- Ca2AgTaO6 in P21/m: r²SCAN incompressibility K 103 GPa
- CuNi4S8 in F-43m: r²SCAN incompressibility K 83.1 GPa
- BaZn2(SeO3)2Cl2 in R-3m: r²SCAN incompressibility K 55.6 GPa
- Ba2Mg in P4/mmm: r²SCAN incompressibility K 11.8 GPa
- scandium vanadate in P2/c: r²SCAN incompressibility K 144 GPa [experiment: ScVO4 (zircon, I41/amd): bulk modulus 178 GPa (300 K, high-pressure powder XRD)]
- LaRuGa3 in Pm-3m: r²SCAN incompressibility K 106 GPa
- TlSO3F in Pnma: r²SCAN incompressibility K 23.0 GPa
- AgMgIrF6 in P-31c: r²SCAN incompressibility K 51.0 GPa